We ran HSE06 hybrid DFT on V₃HfC₄ [Pmm2, No. 25] and found that its E_f is -0.07 eV per atom.

We ran AK13 on AlCd₂NaS₄ [I-42m, No. 121] and found that its electron band mass is 0.37 m_0.

Experimentally, TiC (Fm-3m) has a volume of 10.13 Å³/atom (diffraction). When TiC [P-6m2] is calculated with HISS, the cell volume per atom is 10.5 A^3/atom.

We ran DFT (PBEsol) on SrCr2F6 [P-31m] (remark: without LO-TO splitting) and found that its maximum zone-center phonon frequency (no LO-TO splitting) is 402 cm-1.

We ran rSCAN on AlCaNaH₆ [F-43m, No. 216] and found that its electron band mass is 0.55 m_0.

When AlIn₅As₂Sb₄ [P3m1, No. 156] (-2% biaxial strain in the (0001) plane) is calculated with SCAN+rVV10, the E_strain is 8.387 meV atom⁻¹ and the mean in-plane stress σ_∥ (positive = tensile) is -2.077 GPa.

We ran PET-MAD-S 1.6 (machine-learned potential) on Li8PoTe3 [Pm-3m] and found that its v_t (polycrystal) is 2.166 km s⁻¹ and its Debye characteristic temperature from elastic data is 249.3 K.

We ran r2SCAN meta-GGA on ZrSn2CuN [P4/mmm] and found that its cell volume per atom is 18.7 A^3/atom.

We ran SevenNet-l3i5 (machine-learned potential) on Co₄MoHf [F-43m, No. 216] (remark: without LO-TO splitting) and found that its maximum zone-center phonon frequency (no LO-TO splitting) is 344 cm-1.

We ran DFT (PBEsol) on Pt₂Ta [Cmcm, No. 63] (+3% shear strain between [001] and [100]) (remark: without LO-TO splitting) and found that its maximum zone-center phonon frequency (no LO-TO splitting) is 180 cm-1.

When rhombohedral arsenic telluride (-4.5% uniaxial strain along [0001], other dimensions held) is calculated with r²SCAN+D3(BJ), the softest optical mode frequency at q = 0 (negative if unstable) is -38.06 cm-1.

When V₂GaAlO₈ [C2/m, No. 12] is calculated with DFT (PBEsol), the ε_∞ (isotropic average) is 4.298 and the long-wavelength index of refraction (isotropic average) is 2.073.

We ran DFT (PBEsol) on Al₂Ga₂B₃Sb₇ [I-4m2, No. 119] and found that its bulk elastic modulus is 68 GPa.

We ran HSE06 hybrid DFT on SnSi3O8 [P3] and found that its cell volume per atom is 17.7 A^3/atom.

When BeHg₂MgTe₄ [P-4m2, No. 115] is calculated with HISS, the softest optical mode frequency at q = 0 (negative if unstable) is 27.45 cm-1.

When Ag₃AlTi₄ [I4/mmm, No. 139] is calculated with PET-OMAD-S (machine-learned potential), the v_t (polycrystal) is 2.246 km s⁻¹ and the Debye characteristic temperature from elastic data is 298.4 K.